Calculated properties

At the r²SCAN level, Mo3Ta2Ti (space group P4/mmm) shows a mean atomic volume of 16.4 Å3/atom.

At the r²SCAN level, hexagonal diamond elemental tin (space group P63/mmc) shows a mean atomic volume of 35.4 Å3/atom. In the lab, Sn (I41/amd) shows a volume of 27.06 Å³/atom (298 K, diffraction).

According to r2SCAN+rVV10, GdSe4SiTl (space group P21) has a mean atomic volume of 27.3 Å3/atom.

At the r²SCAN level, F6HgRhTl (space group P312) shows a mean atomic volume of 18.4 Å3/atom.